DFT results

Compound; Space group; System; Theory; Result; lab value
Fe2OF4·4H2O; Immm; -; r²SCAN+U+rVV10; E_form -1.55 eV/atom; -
Li₃Cu₂Ag₄Ga₃; I4/mmm, tetragonal; -; r²SCAN; "mass density 7.50 g cm⁻³; E_hull (compound itself excluded from the hull) 9 meV per atom; cohesive energy (E_coh) 2.90 eV/atom; DOS at the Fermi level 0.27 per eV per atom"; -
CeCoGa; C2/m, monoclinic; -; r²SCAN; "mass density 8.20 g cm⁻³; cohesive energy (E_coh) 4.37 eV/atom; DOS at the Fermi level 0.64 per eV per atom"; -
RbKTe; P63/mmc; -; HSE06, on r²SCAN+rVV10's cells; "pressure derivative of the energy gap calculated with HSE06 175 meV per GPa; HSE06 hydrostatic gap deformation potential ∂Eg/∂ln V -2.73 eV"; -
Ba₂V₃O₉; P2₁, monoclinic; -; r²SCAN+U; total magnetic moment per atom 0.00 μB per atom; -
K₃CoO₂; P4₂/mnm, tetragonal; -; PBE; calculated lowest direct bandgap 1.07 eV; -
LiScSi; F4̄3m, cubic; -; PBE; "mass density 2.16 g cm⁻³; cohesive energy (E_coh) 3.82 eV/atom"; -
CsNiSb; Pnma, orthorhombic; -; r²SCAN; E_form -0.32 eV/atom; -
Sr₂NiTeO₆; I4/m, tetragonal; -; r²SCAN+U; "mass density 6.12 g cm⁻³; E_hull (compound itself excluded from the hull) -42 meV per atom"; Sr2NiTeO6 (monoclinic distorted perovskite, C2/m): density 6.15 g/cm³ (X-ray density, X-ray diffraction)
AgTaCl₈; P2/c, monoclinic; -; r²SCAN+rVV10; average volume per atom 25.4 Å^3/atom; -
RbTlCl₂; Fm3̄m, cubic; -; HSEsol; "calculated lowest direct bandgap 5.14 eV; bandgap calculated with spin–orbit coupling (SOC) 4.40 eV; mass density 5.32 g cm⁻³; E_hull (compound itself excluded from the hull) 29 meV per atom"; -
Gd₂NiCuGe₂; Pmc2₁, orthorhombic; -; r²SCAN; E_form -0.73 eV/atom; -
GdPt2Si2; P4/nmm; -; r²SCAN+rVV10; average volume per atom 17.2 Å^3/atom; volume 17.17 Å³/atom (diffraction)
KCu₂CrCl₆; R3̄, rhombohedral; -; PBE; total magnetic moment per atom 0.00 μB per atom; -
HgTe; Pnma, orthorhombic; -; r²SCAN+D4; gravimetric O₂ uptake in the first step 9.7 %; -
Pb₂ZnF₆; Aea2, orthorhombic; -; HSE06; E_form -2.42 eV/atom; -
Ca5ZnSn3; P63/mcm; -; r²SCAN; average volume per atom 28.9 Å^3/atom; -
LaCo₂; P6/mmm, hexagonal; double counting: fixed, kelvin: 600; PBEsol+DMFT at 600 K with a fixed double counting, paramagnetic; "paramagnetic DMFT band gap 0.0 eV; DMFT quasiparticle mass enhancement m*/mb 1.9; Sommerfeld coefficient γ per formula unit from DMFT 41.1 mJ/(mol K²); maximum single-axis long-lived local moment of the paramagnetic phase from DMFT 0.6 Bohr magnetons; largest instantaneous local magnetic moment along one axis from DMFT 1.55 Bohr magnetons"; -
Ac₂GeBr₂; R3̄m, rhombohedral; -; r²SCAN+rVV10; "calculated minimum vertical gap of the isolated monolayer minus its band gap 0.00 eV; isolated-layer ionization energy IE (work function if metallic) 4.71 eV; work function difference ΔΦ between the two faces of a free-standing layer 0.00 eV; calculated band gap increase from bulk to freestanding monolayer 0.08 eV; net magnetic moment per unit area of a freestanding monolayer 0 μB per nm²"; -
Na2BrCl3; C2/m; -; r²SCAN; calculated lowest direct bandgap 2.52 eV; -
Cs₂AgAlC₆; Amm2, orthorhombic; -; r²SCAN; average volume per atom 27.5 Å^3/atom; -
SrIn2O4; Fd-3m; -; PBE; total magnetic moment per atom 0.00 μB per atom; -
cubic KCaCl₃; -; -; G₀W₀@r²SCAN; "minimum direct G0W0 band gap (r2SCAN starting point) 8.23 eV; difference between the direct and fundamental band gaps (G0W0 from r2SCAN) 0.30 eV"; -
(H3O)I; R3m; -; diffusion Monte Carlo on cohesion (with LDA's fixed nodes); diffusion Monte Carlo cohesive energy 2.92 eV/atom; -
NaSbSe₂; C2/c, monoclinic; -; r²SCAN+rVV10; "mass density 4.75 g cm⁻³; cohesive energy (E_coh) 3.08 eV/atom"; NaSbSe2 (β, NaCl type, high-temperature modification, Fm-3m): density 4.73 g/cm³ (X-ray density)
CdI2-type HfSe₂; -; -; HSE06; calculated lowest direct bandgap 2.26 eV; smallest direct gap 2.02 eV (1T, reflectivity)
RbS; P3₁21, trigonal; -; r²SCAN+rVV10; average volume per atom 35.1 Å^3/atom; RbS (R-3m): volume 39.38 Å³/atom (diffraction)
BiCuOTe; P4/nmm, tetragonal; -; HSE06; E_form -0.58 eV/atom; -
Gd3BiO3; C2/m; -; r²SCAN; E_form -2.96 eV/atom; -
AgZrIO6; P312; -; HSE06+D3; average volume per atom 13.8 Å^3/atom; -
DyWO₄Cl; C2/m, monoclinic; -; r²SCAN+rVV10; E_form -2.88 eV/atom; -
Li₂FeAlO₄; P2/m, monoclinic; -; r²SCAN+U; "shear modulus G 94 GPa; Young's modulus 230 GPa"; -